Computed values

| formula | symmetry | case | method | remark | result | observed |
|---|---|---|---|---|---|---|
| PtSn2S5Se | P3m1, #156 | +1% uniaxial strain along [0001] | LDA | doubtful | hole mass (harmonic mean over directions) 1.143 m_e | - |
| Cu2NiCo | P4mm, #99 | - | EAM (force field) | without LO-TO splitting | highest zone-center phonon frequency 301 cm⁻¹ | - |
| CaCu5-type LaNi5 | P6/mmm | - | LDA | - | net magnetic moment 0.00 μB per atom | - |
| NbTa2Si6 | C222, #21 | +0.8% biaxial strain in the (001) plane | PBE | - | longest distance from Nb to its first shell of neighbours 2.864 Å; strain normal to the (001) plane -0.266 % | - |
| ScGa3O6 | Cm, #8 | - | PBEsol | doubtful | hole mass (harmonic mean over directions) 1.031 m_e | - |
| Ti2SrBaO6 | P4mm, #99 | - | r2SCAN | - | theoretical band gap 2.25 eV | Ba0.5Sr0.5TiO3 (alloy, Pm-3m): optical gap = 3.05 eV (film, spin-coated at 5500 rpm on Si, annealed at 850 C, Tauc plot from reflectance) |
| wurtzite SiC | - | - | PBEsol | - | mean electron effective mass 0.35 electron masses | SiC (α, wurtzite, P63mc): electron mass = 0.6 m_e |
| InRh4Fe3 | Pmmm, #47 | - | MACE-MPA-0 (machine-learned potential) | - | lowest optical phonon at the zone centre (negative if imaginary) 53.47 cm⁻¹ | - |
| ordered GaP0.5As0.5 | P3m1, #156 | - | GFN1-xTB (tight binding) | without LO-TO splitting | highest zone-center phonon frequency 301 cm⁻¹ | - |
| V2LaCs2O7 | P-1, #2 | - | r2SCAN | - | net magnetic moment 0.08 μB per atom | - |
| Sn2Au2CuAg | Immm, #71 | - | r2SCAN | - | theoretical band gap 0.00 eV | - |
| MgCl2 | P-4m2, #115 | - | LDA | - | shear modulus (Hill average) 7.51 GPa; Young's modulus (Hill average) 19.92 GPa; energy relative to the R-3m structure 151.3 meV/atom; Poisson's ratio (Hill average) 0.325 | - |
| Zr5C2N3 | R-3m, #166 | -2.25% biaxial strain in the (0001) plane | PBE | - | strain normal to the (0001) plane 1.451 % | - |
| H2SeO3 | P1, #1 | at 6 GPa | PBEsol+D3(BJ) | - | mean electron effective mass 0.79 electron masses | - |
| Ni2SrAs2 | P4/nmm, #129 | on the lattice of SrPt2As2 | r2SCAN | - | density of states within about 0.2 eV of the Fermi level 0.702 states/eV per atom | - |
| Ti4AlN3 | P63/mmc | -1% biaxial strain in the (0001) plane | GFN1-xTB (tight binding) | - | volume 10.1 Å³ per atom | unstrained Ti4AlN3 (P63/mmc): volume = 11.33 Å³/atom (diffraction) |